DFT results

- Hf₄CN₃ [#139], pressurized to 16 GPa: GGA-PBEsol average volume per atom 11.0 A^3/atom
- Ta8Nb2C5 [C2/m], +1.5% uniaxial strain along [100]: PET-OMat-S (machine-learned potential) strain energy per atom 3.032 meV atom⁻¹, uniaxial stress σ (positive in tension) 4.329 GPa
- PdLaMg₆ [#38], pressurized to 1.5 GPa: GGA-PBE lattice parameter a 4.774 Å, unit-cell parameter b 6.119 Å, lattice parameter c 12.62 Å, crystallographic density Dx 3.524 g/cm³, average nearest-neighbour interatomic distance 2.936 Å, mean distance between the palladium site and the 10 closest atoms 3.002 Å
- ZrHfO₃S [#25], at the lattice parameters of HfZrO₃Se: PBE0@PBE theoretical minimum direct band gap 3.749 eV
- Ru2Pt [P-3m1], on the lattice of Ru2Co: PW91 N(E) within ~0.2 eV of EF 0.914 states/eV per atom, mean Fermi speed 5.699 10⁵ m/s
- RuAsN [Pmn21]: PET-OMat-S (machine-learned potential) enthalpy of formation 0.12 eV per atom
- V₃Ta₅N₈ [#42], +3.38% shear, axes [001] and [100]: r²SCAN N(E) within ~0.4 eV of EF 0.096 states/eV per atom, strain energy per atom 8.539 meV atom⁻¹, shearing stress 8.037 GPa
- matlockite (PbFCl) [P4/nmm], -3% biaxial strain in the (001) plane: WC hole effective mass mh* harmonically averaged over directions 0.896 mₑ
- AuSbO2 [P3m1]: GGA-PBEsol (remark: doubtful) hole effective mass mh* harmonically averaged over directions 1.032 mₑ
- HfSSe [P3m1]: PBE+D3(BJ) (remark: without LO-TO splitting) highest Γ-point phonon frequency 304 cm⁻¹
- cubic SnTiO3 [Pm-3m]: PBE+U νH 0.283, longitudinal wave velocity of the polycrystalline aggregate 7.094 km s⁻¹, polycrystalline transverse sound velocity 3.901 km s⁻¹, elastic-constant Debye temperature TD 558.2 K
- WNb [Cmmm]: revPBE N(E) within ~0.2 eV of EF 0.688 states/eV per atom, mean Fermi speed 6.886 10⁵ m/s, Voigt–Reuss–Hill shear modulus 75.31 GPa, modulus of elasticity (Hill average) 204.2 GPa, νH 0.355, longitudinal wave velocity of the polycrystalline aggregate 5.011 km s⁻¹
- MoVS4 [P-6m2], +3% biaxial strain in the (0001) plane, other dimensions held: rev-vdW-DF2 magnetic moment per atom 0.13 μB/atom
- GaAlO3 [R-3], -1.2% uniaxial strain along [0001]: GGA-PBE average Poisson strain 0.247 %
- Ga₄C₃ [#166]: PET-OMAD-S (machine-learned potential) average volume per atom 12.3 A^3/atom
- In6BP5As2 [I4mm]: LAK (remark: doubtful: it includes the strain energy of another functional's geometry) enthalpy of formation 0.10 eV per atom
- BiSbSe3, sheet, +4% biaxial strain in its plane: HSE theoretical band gap 0.81 eV
- LiYCu4 [F-43m], -2.25% uniaxial strain along [110]: GGA-PBEsol N(E) within ~0.2 eV of EF 0.587 states/eV per atom, strain energy per atom 1.882 meV atom⁻¹, uniaxial stress σ (positive in tension) -2.201 GPa
- CdSeMoO₆, two-dimensional crystal, -1.5% in-plane biaxial strain: WC electron effective mass m* 1.60 mₑ
- Sn₂Au₃Co₃ [#160], pressurized to 2 GPa: optB88-vdW N(E) within ~0.2 eV of EF 0.903 states/eV per atom, spin polarization around the Fermi energy -49.74 %, highest spin moment of any atom 1.467 μB
- WPbO₅ [#38]: GGA-PBEsol (remark: doubtful) electron effective mass m* 0.26 mₑ
- W₂Zn₃Mg₃N₈ [#6], -1.5% isotropic strain within the (001) plane: GGA-PBEsol strain energy per atom 4.083 meV atom⁻¹, average in-plane normal stress (+ tensile, − compressive) -3.402 GPa
- bcc elemental iron: AM05 magnetic moment per atom 2.13 μB/atom; vs lab value: saturation moment per atom = 2.2 μB (bcc)
- ZnNiCr₂ [#123]: r²SCAN (remark: not the ground state) magnetic moment per atom 1.82 μB/atom